Computed values

RhSbS in Pmn21 was studied in revTPSS, where its atomic volume equals 19.0 Å3/atom.
Hg4BeMgS6 in Cm was studied in r2SCAN meta-GGA, where its atomic volume equals 23.0 Å3/atom.
Zn7Ta in Fm-3m (+1.5% strain applied along the [111] axis) was studied in PET-OMAD-S (machine-learned potential), where its atomic volume equals 14.6 Å3/atom.
MgHfCo2 in Fm-3m was studied in GGA-PBEsol, where its atomic volume equals 13.8 Å3/atom.
LiNi5P in P4/mmm (+3% strain applied along the [110] axis) was studied in HSE06 hybrid DFT (remark: doubtful: the cells may be in different spin or electronic states, so their differences needn't come from the stated change), where its atomic volume equals 11.4 Å3/atom.
Within r2SCAN meta-GGA, GeIrF6 in R-3 is found to have an atomic volume of 12.8 Å3/atom.
Within HSE06+D3, XeF2 in I4/mmm (P = 2 GPa) is found to have an atomic volume of 19.8 Å3/atom.
Experimentally, Co3W (P63/mmc) has a volume of 11.69 Å³/atom (diffraction). Co3W in P4/mmm was studied in GGA-PBEsol, where its atomic volume equals 11.7 Å3/atom.
Within GGA-PBEsol, Nb3Ta2W3 in Immm is found to have an atomic volume of 16.8 Å3/atom.
FeMnNbZr in F-43m was studied in GGA-PBEsol, where its atomic volume equals 14.5 Å3/atom.
IrFeYSi2 in I-4m2 (-2% (001) biaxial strain) was studied in MACE-MPA-0 (machine-learned potential), where its atomic volume equals 15.6 Å3/atom.
Within GGA-PBEsol, Hg3SeTe2 in I-4m2 is found to have an atomic volume of 32.7 Å3/atom.
Zr3Se in Cmcm was studied in r2SCAN meta-GGA, where its atomic volume equals 20.8 Å3/atom.
Ge7S3SeTe3 in R3m was studied in SevenNet-0 (machine-learned potential), where its atomic volume equals 25.3 Å3/atom.
Pt9Zr2Mg in P4/mmm was studied in HSE06 hybrid DFT, where its atomic volume equals 15.8 Å3/atom.
Within PET-MAD-S 1.6 (machine-learned potential), ReRbO4 in I41/a (+3% (100) biaxial strain) is found to have an atomic volume of 19.0 Å3/atom.
Zn4Pd4ScYSr2 in C2/m was studied in PET-OMat-S (machine-learned potential), where its atomic volume equals 21.9 Å3/atom.
Within r2SCAN meta-GGA, Al3CuCo3 in R3m (+1.5% strain applied along the [0001] axis) (remark: doubtful) is found to have an atomic volume of 12.6 Å3/atom.
HgPtF6 in R-3 (-0.8% strain applied along the [0001] axis) was studied in SevenNet-0 (machine-learned potential), where its atomic volume equals 15.0 Å3/atom.
Mg3BeS4 in I-42m was studied in vdW-DF2, where its atomic volume equals 21.1 Å3/atom.
C12H24As2Te2 in P-1 was studied in rVV10, where its atomic volume equals 10.7 Å3/atom.
Ce4Pt3Au in Pmm2 was studied in PET-OMat-S (machine-learned potential), where its atomic volume equals 24.2 Å3/atom.
When C16H8F6O6S2 (P-1) at ambient pressure is measured, the volume is 11.34 Å³/atom (100 K, diffraction). Within r2SCAN+D3(BJ), C16H8F6O6S2 in P-1 (P = 6 GPa) (remark: doubtful: the cell isn't fully relaxed) is found to have an atomic volume of 9.0 Å3/atom.
Within PET-MAD-S 1.6 (machine-learned potential), ordered Hg0.5Mg0.25Zn0.25Se in C2 is found to have an atomic volume of 26.9 Å3/atom.